Measurements on KTaO3 (Pm-3m) find a volume of 12.69 Å³/atom (298 K, diffraction). When perovskite potassium tantalate is calculated with PW91, the volume is 13 Å³/atom.
When GaAlAsSb (P3m1) (applied [1-100]–[0001] shear of +3.6%) is calculated with DFT-PBEsol, the energy relative to the unstrained cell is 2.709 meV/atom and the shear stress is 0.928 GPa.
When TaWAs2 (Pmm2) (-2.4% biaxial strain in the (100) plane) is calculated with PET-OMat-S (machine-learned potential), the energy relative to the unstrained cell is 21.08 meV/atom and the mean in-plane stress, positive in tension is -8.257 GPa.
We ran DFT (LDA) on barium aluminum tantalate (P4/mmm) (+2% biaxial strain parallel to (100)) and found that its hole mass (harmonic mean over directions) is 1.418 m_e, its energy relative to the unstrained cell is 10.14 meV/atom and its mean in-plane stress, positive in tension is 6.558 GPa.
We ran GFN1-xTB (tight binding) on SnSi3Ge4 (Pmm2) (+1% biaxial strain parallel to (001)) and found that its volume is 24 Å³/atom.
We ran DFT (LDA) on TaNbN2 (C2) (-2.4% [100] uniaxial strain) (remark: doubtful) and found that its electron effective mass is 0.47 m_e.
We ran DFT-PBEsol on WMoCo3Ru3 (P-6m2) (at 20 GPa) and found that its calculated band gap is 0.0 eV.
When Cs2Ga2SO3 (R-3m) is calculated with LAK, the volume is 23 Å³/atom.